First-principles data

orthorhombic ordered W<sub>0.5</sub>Mo<sub>0.5</sub> [Cmmm]
functional: MACE-MPA-0 (machine-learned potential)
energy relative to the P4/mmm structure: 4.33 meV/atom

FePS3 [C2/m], +0.75% biaxial strain in the (001) plane
functional: HSEsol
largest spin moment on one atom: 3.561 μB
experiment: unstrained FePS3 (monoclinic layered, C2/m): ordered moment 4.52 μB (single crystal, for Fe, 2 K, single-crystal neutron diffraction)

lithium tetrachlorogallate (LiGaCl<sub>4</sub>), free-standing 2D crystal
functional: DFT-PBE
electron affinity: 4.50 eV

tetragonal NbWO<sub>5</sub> [I4mm]
functional: PET-OMat-S (machine-learned potential)
volume: 19.3 Å³/atom